AlIn₂GaO₆ [R3, #146] ((0001) biaxial strain, ε = -4.5%) was studied in r2SCAN, where its elastic strain energy equals 63.84 meV/atom and its mean biaxial stress (tension positive) equals -21.37 GPa. NaNO3 [R32] (+2.25% shear strain between [1-100] and [0001]) was studied in HSE06, where its calculated bandgap energy equals 4.86 eV. HfSnS2Se2 [Pm] (+2.4% biaxial strain in the (100) plane) was studied in HSEsol, where its calculated bandgap energy equals 0.00 eV. Al2AsSb [P-4m2] was studied in PBE, where its heat of formation equals -0.29 eV atom⁻¹. CoNi₄Si₁₀ [Immm, #71] was studied in PBEsol, where its volume equals 12.8 Å3/atom. Within GW (G0W0@LDA), SiGeO₄ [Cmmm, #65] is found to have a calculated smallest valence-to-conduction band gap at the same k-point of 5.042 eV. Cd₃ZnS₄ [Cm, #8] (ε_[100] = -1.2%, uniaxial) was studied in r2SCAN, where its calculated smallest valence-to-conduction band gap at the same k-point equals 1.767 eV. CuAlTe2 [P3m1] (-1% biaxial strain in the (0001) plane) was studied in AM05, where its elastic strain energy equals 1.918 meV/atom and its mean biaxial stress (tension positive) equals -1.126 GPa. NaLiTaNbO₆ [R3, #146] was studied in PBE, where its heat of formation equals -2.62 eV atom⁻¹. Within PBEsol, a two-dimensional (2D) nanosheet of TaWS₄ (keeping the TaWSe₄ lattice) is found to have a DOS within ~0.2 eV of EF of 0.360 states/eV per atom. Within PBE, Si₃C₂ [Cm, #8] (ε_[010] = +1.6%, uniaxial) is found to have a lattice parameter a of 18.11 Å, a lattice constant b of 2.966 Å, a cell parameter along the c axis of 4.678 Å, a mass density of 2.959 g/cm^3, an average nearest-neighbour interatomic distance of 1.863 Å and a minimum first-shell distance around Si of 1.856 Å. Within HSE06@PBE, PbGeC₂ [P4̄m2, #115] (+2% axial strain along [110] at fixed cross-section) is found to have a calculated smallest valence-to-conduction band gap at the same k-point of 0.948 eV. Within optB88-vdW, Ba₂SnTiO₆ [P4/mmm, #123] is found to have a calculated bandgap energy of 2.45 eV. Within PBEsol, HfTaN₂ [P4/mmm, #123] is found to have a DOS within ~0.2 eV of EF of 0.377 states/eV per atom and an avg. Fermi velocity vF of 9.749 10⁵ m/s. Within SCAN, Hf₂W [Fmmm, #69] (remark: doubtful: it includes the strain energy of another functional's geometry) is found to have a heat of formation of 0.19 eV atom⁻¹. Cs₂HgSe [Fm3̄m, #225] (keeping the Cs₂HgTe lattice) was studied in PET-OMAD-S+D3(BJ) (machine-learned potential), where its aggregate compressional wave velocity VP equals 1.889 km s⁻¹, its transverse wave speed cT in a polycrystalline solid equals 1.116 km s⁻¹ and its Debye temperature (elastic) equals 108.6 K. Within LDA, Zn₂HfO₄ [Fd3̄m, #227] (remark: doubtful) is found to have a hole effective mass (harmonic mean over directions) of 1.628 m0. Hf₄AuAgAl₆ [C2/m, #12] was studied in PBEsol, where its lattice parameter a equals 8.994 Å, its lattice constant b equals 5.287 Å, its cell parameter along the c axis equals 9.155 Å, its mass density equals 9.578 g/cm^3, its average nearest-neighbour interatomic distance equals 2.759 Å and its angle between the a and c axes of the conventional cell equals 109.9 °. K₆Si₂O₇ [P2₁/c, #14] was studied in LDA (remark: doubtful), where its hole effective mass (harmonic mean over directions) equals 7.888 m0. Hf₂Au₃In₃ [Amm2, #38] was studied in RPBE, where its volume equals 21.0 Å3/atom. Within PBE, ZrPtAs₂Cl₂ [P2/m, #10] (remark: doubtful) is found to have a DOS within ~0.2 eV of EF of 0.349 states/eV per atom. Within SevenNet-0 (machine-learned potential), alpha-lithium metaaluminate [R3̄m, #166] ((0001) biaxial strain, ε = -1%) is found to have a volume of 8.2 Å3/atom. In experiments on unstrained LiAlO2 (P41212), the volume is 10.43 Å³/atom (345 K, diffraction). ZnGa₂GeO₆ [P6̄m2, #187] was studied in r2SCAN, where its DOS within ~0.2 eV of EF equals 0.064 states/eV per atom. Within r2SCAN+SOC, Mg2Si [Fm-3m] is found to have a bulk modulus K of 59 GPa. In experiments on it, the bulk modulus is 55 GPa. Within PBEsol, Zn₂Ga₃AlO₈ [R3̄m, #166] ((0001) biaxial strain, ε = -0.75%) is found to have an effective mass of electrons of 0.26 m0. Within HSE06@PBE, SnC [P63mc] is found to have a calculated smallest valence-to-conduction band gap at the same k-point of 1.451 eV. Within HSE06, La₃NbO₇ [Cmcm, #63] ((001) biaxial strain, ε = +1%) is found to have a calculated bandgap energy of 4.27 eV. As measured, unstrained La3NbO7 (phase not stated) has a band gap of 3.9 eV (powder). Within HSE06, VMoO₅ (vanadyl molybdate) [P4/n, #85] (under biaxial strain of +2.4% in the (001) plane, other dimensions fixed) is found to have a largest atomic spin magnetic moment of 1.009 μB. As measured, unstrained VMoO5 (P4/n) has an ordered moment of 0.41 μB (for V, 2 K, neutron powder diffraction). Within r2SCAN+rVV10, Sb₂S₃ (antimony(III) sulfide) [R3̄m, #166] (remark: without LO-TO splitting) is found to have a top zone-centre optical mode of 293 1/cm. Within PBE, PbZrO₃ (lead zirconium oxide) [P4mm, #99] is found to have a ΔE (vs. I4/m phase) of -24.45 meV/atom. A sheet of SnSe2 (+1.2% uniaxial strain in its plane, at right angles to a shortest lattice vector) was studied in WC, where its CBM depth below vacuum equals 5.30 eV. NaGaTe₂ [I4/mcm, #140] was studied in LDA (remark: doubtful), where its modulus of rigidity (Hill average) equals 9.41 GPa, its Hill-averaged Young's modulus equals 25.45 GPa, its second-order elastic constant C11 equals 34.34 GPa, its second-order elastic constant C12 equals 31.98 GPa, its second-order elastic constant C13 equals 12.30 GPa and its second-order elastic constant C33 equals 80.94 GPa.